Simulation summary

Crystal; Space group; Case; lab value; Functional; IP [eV]
3R-WS₂; R3m; 2D slab, 1 monolayer; WS2 (R3m): ionisation energy 5.74 eV (film, 1 layer); HSEsol; 6.14